How well do first-principles methods describe RhSn2 (I4/mcm)?

Lattice constant a: calculated: BEEF-vdW 6.536 Å; OFR2 6.401 Å; DFT-LDA 6.351 Å; vdW-DF3-opt2 6.448 Å; vdW-DF2 6.741 Å; HSE 6.317 Å; GGA-PBEsol 6.402 Å; rVV10 6.561 Å; GGA-PBE 6.494 Å; HSE06+D3 6.35 Å; r²SCAN0 6.408 Å; PBE0 6.44 Å; BLYP 6.63 Å; r²SCAN 6.433 Å | measured: 6.398 Å (CuAl2 type (C16), high-temperature modification, X-ray diffraction); 6.4 Å (C16, above 500 C form); 6.411 Å (CuAl2 type)
Lattice constant c: calculated: HSE 5.604 Å; B3LYP 5.744 Å; GGA-PBEsol 5.67 Å; revPBE+D3 5.642 Å; PBE0 5.6 Å; DFT-LDA 5.625 Å; optB88-vdW 5.784 Å; r²SCANh 5.615 Å; HSEsol 5.556 Å; MS2 5.662 Å; GGA-PBE 5.761 Å; r²SCAN 5.712 Å; rVV10 5.827 Å; r²SCAN+D3 5.675 Å | measured: 5.656 Å (C16, phase stable above 500 C); 5.65 Å (CuAl2 type (C16))
Volume: calculated: PBE+D3 19.52 Å³/atom; PBE0 19.35 Å³/atom; AM05 19.26 Å³/atom; GGA-PBE 20.25 Å³/atom; vdW-DF3-opt2 19.85 Å³/atom; DFT-LDA 18.92 Å³/atom; vdW-DF2 22.82 Å³/atom; BLYP 21.76 Å³/atom; HSE 19.41 Å³/atom; GGA-PBEsol 19.37 Å³/atom; r²SCAN+D3 19.39 Å³/atom; OFR2 19.43 Å³/atom; r²SCAN+rVV10 19.46 Å³/atom; r²SCAN 19.7 Å³/atom | measured: 19.25 Å³/atom (diffraction); 19.37 Å³/atom (diffraction)
Band gap: calculated: DFT-LDA 0.00 eV; BEEF-vdW 0.00 eV; HSE 0.00 eV; GGA-PBEsol 0.00 eV; r²SCAN+SOC 0.00 eV; r²SCAN+rVV10 0.00 eV; optB86b-vdW 0.00 eV; r²SCAN 0.00 eV; AM05 0.00 eV; vdW-DF-cx 0.00 eV; HSE12s 0.00 eV; BLYP 0.00 eV; GGA-PBE 0.00 eV; r²SCAN+D3(BJ) 0.00 eV | measured: 0 eV (C16, a metal, no gap)